Calculated properties

Ga2Sn2S5 (Pna21, #33) | the study of doping limits (r²SCAN, against HSE06's band edges) | n-type doping limit below the CBM 0.75 eV | p-type pinning energy relative to the VBM 0.27 eV
Hf7Ti16IrO48 (P1, #1) | DFT (r2SCAN) | calculated density 6.01 g cm⁻³ | formation energy with respect to competing phases 50 meV/atom | energy of cohesion 6.97 eV per atom
YNi2Si2 (I4/mmm, #139), start: r²SCAN | G0W0 from r²SCAN | Fermi-level renormalisation factor Z from single-shot GW on r²SCAN 0.66 | Fermi-level band narrowing in r2SCAN-based single-shot GW 12 % | width of the occupied bands in r²SCAN-based single-shot GW 6.25 eV
disodium ditungstate(010) surface (Cmc21, #36) | band alignment in G0W0 (on r²SCAN's bands) | quasiparticle ionisation energy (IE) from G_0W_0 7.73 eV | depth of the G0W0 conduction band minimum below the vacuum level at the most stable surface 3.75 eV
Hf6Ni16Ge7 (Fm-3m) | DFT (r2SCAN) | calculated density 11.01 g cm⁻³ | formation energy with respect to competing phases -29 meV/atom | energy of cohesion 5.42 eV per atom | density of states at the Fermi level 0.52 per eV per atom
CaPdPb (Pnma, #62), spin-paired calculation | r²SCAN+rVV10 | cell volume per atom 23.4 A^3/atom [experiment: CaPdPb (P-62m): volume 23.00 Å³/atom (diffraction)]
LiMgPdSn (F-43m, #216) | RPBE (remark: +3.83 eV on another face) | E_ads(C) from RPBE 3.626 eV
rock-salt ZnO (Fm-3m), interstitial Zn | a hydrogen-like model (on r²SCAN's band mass) (remark: a hydrogen-like estimate) | defect donor level below the conduction band edge 0.01 eV | ionisation energy of the defect's deepest level with respect to the closer band edge 0.02 eV